| formula | symmetry | theory | G-modulus [GPa] | Young's modulus (Y) [GPa] | negative ratio of transverse to axial strain | volumetric mass density [g/cm3] | bulk modulus [GPa] | universal anisotropy | lab value |
|---|---|---|---|---|---|---|---|---|---|
| Ta-Nb-Fe compound Ta2NbFe3 | P4/mmm | DFT-r2SCAN | 75.5 | 201 | 0.33 | 11.9 | 198 | 0.04 | - |
| TaMo4 | I4/mmm | DFT-r2SCAN | 122 | 316 | 0.30 | 11.7 | 261 | 0.23 | - |
| cubic Zr2C | Fd-3m | DFT-r2SCAN | 72.3 | 184 | 0.27 | 6.16 | 133 | 1.1 | - |
| WMo3Se2S6 | P-6m2 | r²SCAN+rVV10 | 39.3 | 95.8 | 0.22 | 6.09 | 40.2 | 5.3 | - |
| Ti-V-Co compound TiVCo2 | P4/mmm | DFT-r2SCAN | 92.0 | 237 | 0.29 | 7.09 | 185 | 0.02 | - |
| calcium magnesium iridium germanide Ca2MgIr4Ge3 | P-4m2 | DFT-r2SCAN | 48.7 | 131 | 0.34 | 10 | 137 | 0.24 | - |
| manganese niobium selenide MnNbSe4 | P2/m | r²SCAN+rVV10 | 19.4 | 49.2 | 0.27 | 5.74 | 31.0 | 2.1 | - |
| Y5Ir2Bi | I4/mcm | DFT-r2SCAN | 21.0 | 56.6 | 0.34 | 8.26 | 56.7 | 1.4 | - |
| SrSnTeO6 | P-31c | DFT-r2SCAN | 48.2 | 124 | 0.29 | 5.43 | 88.2 | 1.1 | - |
| PdPtBi4 | P21/c | r²SCAN+rVV10 | 26.0 | 71.0 | 0.37 | 12.4 | 90.0 | 0.52 | - |
| niobium germanide NbGe2 | P6422 | DFT-r2SCAN | 116 | 278 | 0.20 | 8.15 | 153 | 0.09 | density 8.295 g/cm³ (CrSi2 type, X-ray density) |
| CaZn2(AsO4)2 | P-1 | DFT-r2SCAN | 27.2 | 70.8 | 0.30 | 4.22 | 57.0 | 0.91 | - |
| Ti-Fe-Ni compound Ti3FeNi2 | P4/mmm | DFT-r2SCAN | 49.1 | 133 | 0.36 | 6.59 | 153 | 0.22 | - |
| sodium strontium iron fluoride NaSrFeF6 | P212121 | r²SCAN+U | 18.3 | 47.9 | 0.31 | 3.60 | 41.2 | 0.26 | - |
| C20H36Sn2 | P-1 | r²SCAN+rVV10 | 5.9 | 14.9 | 0.27 | 1.70 | 10.5 | 1.5 | - |
| Sc6Ge2SbS3 | C2/m | DFT-r2SCAN | 54.2 | 134 | 0.23 | 4.33 | 83.2 | 0.35 | - |
| hafnium titanium sulfide HfTiS4 | C2/m | r²SCAN+rVV10 | 28.5 | 69.2 | 0.21 | 4.70 | 31.0 | 4.9 | - |
| potassium gallium antimonide KGaSb4 | Pnma | r²SCAN+rVV10 | 18.6 | 45.2 | 0.21 | 5.08 | 25.1 | 0.39 | - |
| NiGeTe | Pmn21 | DFT-r2SCAN | 51.2 | 131 | 0.27 | 7.50 | 96.2 | 1.1 | - |
| ScF3 | Pm-3m | DFT-r2SCAN | 43.9 | 115 | 0.31 | 2.59 | 98.7 | 5.4 | density 2.53 g/cm³ (293 K), bulk modulus 60 GPa (powder, high-pressure diffraction in silicone oil) |
| Ba5GaAl5 | P-6m2 | DFT-r2SCAN | 17.1 | 42.8 | 0.25 | 4.17 | 28.5 | 0.13 | - |
| hexagonal TmH3 | P-3c1 | DFT-r2SCAN | 64.1 | 155 | 0.21 | 8.05 | 89.3 | 0.46 | TmH3 (hexagonal, P-3c1): density 7.84 g/cm³ |
| Ti-V-W compound TiV8W3 | P3m1 | DFT-r2SCAN | 85.0 | 227 | 0.33 | 9.82 | 225 | 0.09 | - |
| KLaSi(CN2)4 | P21212 | DFT-r2SCAN | 18.8 | 49.5 | 0.32 | 2.44 | 35.2 | 2.9 | - |